According to DFT-PBE, In2CS (P3m1) (remark: doubtful) has a shear modulus (Hill average) of 27.14 GPa, a Young's modulus (Hill average) of 70.70 GPa, an elastic constant C11 of 117.9 GPa, an elastic constant C12 of 48.48 GPa, an elastic constant C13 of 24.61 GPa and an elastic constant C33 of 109.2 GPa.
At the PET-MAD-S 1.6 (machine-learned potential) level, Y₄P₂S₃ (P4̄3m, No. 215) shows a shear modulus (Hill average) of 12.46 GPa, a Young's modulus (Hill average) of 34.72 GPa, an elastic constant C11 of 91.71 GPa, an elastic constant C12 of 35.71 GPa, an elastic constant C44 of 6.74 GPa and a highest zone-centre vibration of the computed cell of 382.2 cm⁻¹.
At the MACE-MPA-0+D3(BJ) (machine-learned potential) level, tetragonal NaNbO3 (P4/mbm) shows a shear modulus (Hill average) of 99.13 GPa, a Young's modulus (Hill average) of 239.9 GPa, an elastic constant C11 of 218.3 GPa, an elastic constant C12 of 76.67 GPa, an elastic constant C13 of 70.39 GPa and an elastic constant C33 of 410.5 GPa.
At the Stillinger-Weber (force field) level, Cd₂Zn₃S₄Se (R3m, No. 160) shows a shear modulus (Hill average) of 38.22 GPa, a Young's modulus (Hill average) of 98.24 GPa, an elastic constant C11 of 128.7 GPa, an elastic constant C12 of 50.46 GPa, an elastic constant C13 of 47.69 GPa and an elastic constant C33 of 137.4 GPa.
At the DFT (LDA) level, ordered Sn₀.₁Si₀.₄Ge₀.₅ (I4̄, No. 82) shows a shear modulus (Hill average) of 53.04 GPa, a Young's modulus (Hill average) of 130.1 GPa, an elastic constant C11 of 140.4 GPa and an elastic constant C12 of 43.52 GPa.
At the MACE-MPA-0 (machine-learned potential) level, M'-type DyTaO₄ (remark: not the ground state) shows a shear modulus (Hill average) of 63.35 GPa, a Young's modulus (Hill average) of 164.9 GPa, a Poisson's ratio (Hill average) of 0.302, a longitudinal speed of sound in a polycrystal of 4.992 km/s, a transverse speed of sound in a polycrystal of 2.661 km/s and an elastic Debye temperature of 380.3 K. Experiment gives DyTaO4 (phase not stated) a Young's modulus of 135.45 GPa.
At the PET-OMat-S (machine-learned potential) level, Hf₅CP₂N₂ (Cm, No. 8) shows a shear modulus (Hill average) of 102.9 GPa, a Young's modulus (Hill average) of 258.7 GPa, a highest zone-centre vibration of the computed cell of 553.5 cm⁻¹, an energy of mixing from Hf5CN4 and Hf5CP4 in the I4/m structure of 190.9 meV/atom, a Poisson's ratio (Hill average) of 0.257 and a longitudinal speed of sound in a polycrystal of 5.248 km/s.
At the CHGNet 0.3.0 (machine-learned potential) level, ferroelectric LiNbO₃ shows a shear modulus (Hill average) of 43.13 GPa, a Young's modulus (Hill average) of 111.9 GPa, an elastic constant C11 of 143.8 GPa, an elastic constant C12 of 63.10 GPa, an elastic constant C13 of 61.58 GPa and an elastic constant C33 of 171.3 GPa. In experiments on it, the shear modulus is 68 GPa, the Young's modulus is 170 GPa, the C11 is 203 GPa (trigonal, 298 K), the C12 is 53 GPa (single crystal, constant field), the C13 is 75 GPa (single crystal, constant field) and the C33 is 231 GPa (trigonal ferroelectric, point group 3m, single crystal, 298 K, impedance spectroscopy resonance).
At the DFT (LDA) level, ordered Sn₀.₁₂₅Si₀.₃₇₅Ge₀.₅ (P4̄3m, No. 215) shows a shear modulus (Hill average) of 53.47 GPa, a Young's modulus (Hill average) of 130.1 GPa, an energy of mixing from SiGe and SnGe in the F-43m structure of 32.82 meV/atom, a Poisson's ratio (Hill average) of 0.217, a Vickers hardness (empirical estimate) of 8.074 GPa and a longitudinal speed of sound in a polycrystal of 5.646 km/s.
According to PET-OMAD-S (machine-learned potential), TiTa₂NbC₄ (P2/m, No. 10) has a shear modulus (Hill average) of 154.9 GPa, a Young's modulus (Hill average) of 391.9 GPa and a Poisson's ratio (Hill average) of 0.265.
At the MACE-MPA-0 (machine-learned potential) level, Mg₂GeSiN₄ (Pc, No. 7) shows a shear modulus (Hill average) of 90.91 GPa and a Young's modulus (Hill average) of 228.3 GPa.
According to PET-MAD-S 1.6 (machine-learned potential), alpha-AlF₃ has a shear modulus (Hill average) of 66.03 GPa, a Young's modulus (Hill average) of 130.7 GPa, an elastic constant C11 of 114.2 GPa, an elastic constant C12 of -45.03 GPa, an elastic constant C13 of 34.13 GPa and an elastic constant C33 of 182.2 GPa.
At the PET-OMat-S (machine-learned potential) level, TiNbN₂ (Pmm2, No. 25) shows a shear modulus (Hill average) of 189.8 GPa, a Young's modulus (Hill average) of 462.9 GPa and a Poisson's ratio (Hill average) of 0.220.
According to MACE-MPA-0+D3(BJ) (machine-learned potential), Lu₂SO₂ (Ima2, No. 46) has a shear modulus (Hill average) of 55.75 GPa, a Young's modulus (Hill average) of 146.5 GPa, a highest zone-centre vibration of the computed cell of 537.8 cm⁻¹, a Poisson's ratio (Hill average) of 0.314, a longitudinal speed of sound in a polycrystal of 4.903 km/s and a transverse speed of sound in a polycrystal of 2.553 km/s.
At the PET-OMAD-S (machine-learned potential) level, GeBiTe2 (R-3m) shows a shear modulus (Hill average) of 18.03 GPa, a Young's modulus (Hill average) of 48.49 GPa, an elastic constant C11 of 72.16 GPa, an elastic constant C12 of 29.47 GPa, an elastic constant C13 of 49.87 GPa and an elastic constant C33 of 74.62 GPa.
At the DFT-PBEsol level, CdHgSTe (P3m1, No. 156) (remark: doubtful) shows a shear modulus (Hill average) of 11.83 GPa, a Young's modulus (Hill average) of 32.78 GPa, an elastic constant C11 of 62.17 GPa, an elastic constant C12 of 42.70 GPa, an elastic constant C13 of 34.10 GPa and an elastic constant C33 of 83.13 GPa.
According to MACE-MPA-0 (machine-learned potential), ordered PbS₀.₈Se₀.₂ (R3̄m, No. 166) has a shear modulus (Hill average) of 24.14 GPa, a Young's modulus (Hill average) of 62.11 GPa, an elastic constant C11 of 78.79 GPa, an elastic constant C12 of 28.20 GPa, an elastic constant C13 of 38.13 GPa and an elastic constant C33 of 69.26 GPa.
According to PET-OMAD-S (machine-learned potential), Mo₆IrCu (P4/mmm, No. 123) (remark: doubtful: it relaxed to a cell whose proportions differ from the given one's by over 8%) has a shear modulus (Hill average) of 80.09 GPa, a Young's modulus (Hill average) of 217.1 GPa, an elastic constant C11 of 322.7 GPa, an elastic constant C12 of 181.0 GPa, an elastic constant C13 of 236.8 GPa and an elastic constant C33 of 305.8 GPa.
According to MACE-MPA-0+D3(BJ) (machine-learned potential), La2ScAlO6 (R-3) has a shear modulus (Hill average) of 79.35 GPa, a Young's modulus (Hill average) of 207.8 GPa, a highest zone-centre vibration of the computed cell of 701.7 cm⁻¹, a Poisson's ratio (Hill average) of 0.309, a longitudinal speed of sound in a polycrystal of 6.829 km/s and a transverse speed of sound in a polycrystal of 3.586 km/s.
At the DFT-PBE level, cubic CaTiO₃ shows a shear modulus (Hill average) of 105.2 GPa, a Young's modulus (Hill average) of 262.9 GPa, an elastic constant C11 of 331.1 GPa, an elastic constant C12 of 96.63 GPa and an elastic constant C44 of 97.85 GPa. Experimentally, CaTiO3 (perovskite, Pnma) has a shear modulus of 104 GPa.
At the PET-OMat-S (machine-learned potential) level, TiTaGe₂Si₂ (F222, No. 22) shows a shear modulus (Hill average) of 100.9 GPa, a Young's modulus (Hill average) of 246.3 GPa, a Poisson's ratio (Hill average) of 0.221, a longitudinal speed of sound in a polycrystal of 6.023 km/s, a transverse speed of sound in a polycrystal of 3.606 km/s and an elastic Debye temperature of 478.0 K.
At the EAM (force field) level, L12 Pd3Pt (Pm-3m) shows a shear modulus (Hill average) of 60.22 GPa, a Young's modulus (Hill average) of 166.7 GPa, an energy of mixing from Pd and Pt in the Fm-3m structure of 21.33 meV/atom, a Poisson's ratio (Hill average) of 0.384, a longitudinal speed of sound in a polycrystal of 4.685 km/s and a transverse speed of sound in a polycrystal of 2.031 km/s.
According to DFT-PBEsol, ScTaO4 (I-4m2) has a shear modulus (Hill average) of 55.63 GPa, a Young's modulus (Hill average) of 151.1 GPa, an elastic constant C11 of 396.4 GPa, an elastic constant C12 of 102.1 GPa, an elastic constant C13 of 123.8 GPa and an elastic constant C33 of 190.1 GPa.
According to DFT-PBEsol, Si₃GeSn₂ (Imm2, No. 44) has a shear modulus (Hill average) of 41.97 GPa, a Young's modulus (Hill average) of 104.2 GPa, a Poisson's ratio (Hill average) of 0.241, a Vickers hardness (empirical estimate) of 6.338 GPa, a longitudinal speed of sound in a polycrystal of 5.298 km/s and a transverse speed of sound in a polycrystal of 3.094 km/s.